compound  symmetry  case  functional  remark  result  experiment
trigonal silicon carbide(11-20) surface  No. 156  d_slab = 6.2 Å  optB88-vdW  -  WF 5.1 eV  SiC (4H, P63mc): work function 4.5 eV
NbSiC2  P3m1  W substituting for Nb (site 1 of 2), 1 in 8  PET-OMat-S (machine-learned potential)  -  energy of substitution 0.7 eV  -
trigonal Hf2CN(10-10) surface  No. 164  d_slab = 11.0 Å  GGA-PBE  -  density of states within about 0.2 eV of the Fermi energy 0.493 states/eV per atom  -
triclinic Bi3Sb3Se4Te5  No. 1  S replacing Se (S(Se)) (site 3 of 4), site fraction 1/8  SevenNet-0+D3(BJ) (machine-learned potential)  -  energy of substitution 0.0 eV  -
InN  F-43m  (110) surface, 8.8 Å film  LDA  -  surface energy σ 1.7 J/m²  -
InBi  P4/nmm  (100) surface, 14.9 Å film  LDA  doubtful: it includes the strain energy of another functional's geometry  surface energy σ 0.6 J/m²  -
Ru2CoNi  Pmmm  (110) surface, 6.3 Å film  GGA-PBEsol  -  WF 5.1 eV  -
monoclinic PtNi3Si4  No. 6  -  r²SCAN  -  density of states within about 0.4 eV of the Fermi energy 0.263 states/eV per atom  -
3R-molybdenum(IV) sulfide  -  2D slab, 4L  PBE+D2  doubtful  electron affinity (EA) 4.2 eV  MoS2 (P63/mmc): electron affinity 4 eV
In3PAsSb  Cm  (010) surface, 8.9 Å film  HSE06  -  electron affinity (EA) 3.6 eV  -
trigonal Zn3S2Se(11-20) surface  No. 156  d_slab = 3.9 Å  PBE+D3(BJ)  -  electron affinity (EA) 3.2 eV  -
vacancy-ordered double perovskite cesium hexabromoplatinate  No. 225  -  HSE06@PBE  -  calculated maximum gap around the Fermi energy 2.398 eV; calculated energy of the lowest unoccupied state relative to the highest occupied state 2.398 eV  optical gap 1.88 eV (powder)